DFT results

tetragonal Ag$_{2}$CuAl$_{3}$ (space group P4/mmm) by HSE06 → computed band-gap energy 0.00 eV
cubic W$_{3}$Pt (space group Pm$\bar{3}$n), +2% biaxial strain in the (001) plane by r²SCAN → computed band-gap energy 0.00 eV
CsSe3 (space group P-1), +0.8% uniaxial strain along [001] by LDA → computed band-gap energy 0.92 eV
tetragonal Cs$_{2}$AgBiCl$_{6}$ (cesium silver bismuth chloride) (space group I4/mmm) by HSE12s → computed band-gap energy 2.82 eV; vs measured: Cs2AgBiCl6 (cubic double perovskite, Fm-3m): band gap = 2.77 eV (powder, optical absorption)
rhombohedral Na$_{2}$Hg$_{2}$CaBi$_{2}$ (space group R$\bar{3}$m) by r²SCAN → computed band-gap energy 0.00 eV
tetragonal Hf$_{2}$OsIn (space group P4/mmm), on the lattice of Hf2FeIn by HSE06 → computed band-gap energy 0.00 eV
tetragonal CoPt$_{5}$Si$_{3}$ (space group I$\bar{4}$m2) by rev-vdW-DF2 → computed band-gap energy 0.00 eV
hexagonal FeB (iron monoboride) (space group P$\bar{6}$m2), +1.5% uniaxial strain along [1-100] by PBEsol → computed band-gap energy 0.00 eV; vs measured: unstrained FeB (Pnma): band gap = 0 eV (a metal, no gap)
tetragonal AuCuIn$_{2}$O$_{2}$Se$_{2}$ (space group P$\bar{4}$m2), on the lattice of AuCuBi2O2Se2 by PBEsol → computed band-gap energy 0.00 eV
ZnInGaSe3Te (space group P1), +2.4% uniaxial strain along [100], other dimensions held by HSE06 → computed band-gap energy 1.91 eV
orthorhombic ordered Ta$_{0.6}$Nb$_{0.4}$C (space group Immm), +2.25% biaxial strain in the (010) plane by PBEsol → computed band-gap energy 0.00 eV
tetragonal PbCuAsS$_{4}$ (space group I$\bar{4}$), I-4 order with 100% unlike pairs by BEEF-vdW → computed band-gap energy 1.29 eV
cubic FeMn (space group Pm$\bar{3}$m) by revTPSS → computed band-gap energy 0.00 eV
orthorhombic CSe$_{2}$ (carbon diselenide) (space group Cmce), at 3 GPa by DD-r²SCANH → computed band-gap energy 2.24 eV
monoclinic PbTiAs$_{2}$O$_{8}$ (space group C2/m), +3% biaxial strain in the (010) plane by GLLB-SC → computed band-gap energy 4.65 eV
tetragonal La$_{2}$CrAlO$_{6}$ (space group P4/mmm) by PBEsol (remark: not the ground state) → computed band-gap energy 0.71 eV
ε-Ag3Sn (space group Pmmn) by r²SCAN → computed band-gap energy 0.00 eV; vs measured: band gap = 0 eV (a metal, no gap)
tetragonal Be$_{2}$Cd$_{3}$SSe$_{4}$ (space group I$\bar{4}$m2) by B3PW91 → computed band-gap energy 2.29 eV
orthorhombic InSb (indium antimonide) (space group Cmcm) by HSE12s → computed band-gap energy 0.00 eV; vs measured: InSb (zincblende, F-43m): band gap = 0.18 eV (298 K)
monoclinic C$_{2}$N$_{2}$O$_{6}$S$_{2}$ (space group C2/c) by RS-DDH → computed band-gap energy 7.19 eV
orthorhombic CO$_{2}$ (carbon dioxide) (space group Pbcn) by HSE12s → computed band-gap energy 8.64 eV
tetragonal MgZrNi$_{2}$ (space group P4/mmm), P4/mmm order with 67% unlike pairs by r²SCAN → computed band-gap energy 0.00 eV
hexagonal ordered BCl$_{1.5}$I$_{1.5}$ (space group P$\bar{6}$), at 1.5 GPa by HSE06+D3 → computed band-gap energy 3.44 eV
monoclinic As$_{4}$Al$_{2}$NSb$_{5}$ (space group Pm), on the lattice of In4Al2NSb5 by PBEsol → computed band-gap energy 0.00 eV